First-principles data

Sb₂Se₂S (space group C2/m, No. 12) by DFT (LDA) → volume 24.7 Å³/atom
Pt₂Nb (space group Immm, No. 71) by PET-MAD-S 1.6 (machine-learned potential) → volume 15.9 Å³/atom; vs expt.: volume = 15.60 Å³/atom (diffraction)
sodium dihydrogen phosphide (space group Imm2, No. 44) by DFT (r2SCAN) → volume 15.3 Å³/atom
ZnYPO (space group P4/nmm, No. 129) by DFT (PBEsol) → volume 15.8 Å³/atom
SnAgNaMgS₄ (space group I-4, No. 82) by DFT (r2SCAN) → volume 24.9 Å³/atom
Ti₅Si (space group R32, No. 155) by TM → volume 16.1 Å³/atom
Sn₂InMgBa (space group I-4m2, No. 119) by MS2 → volume 29.7 Å³/atom
CaGe₃S₄ (space group Pm, No. 6), (010) biaxial strain, ε = +2.4% by rVV10 → volume 23.2 Å³/atom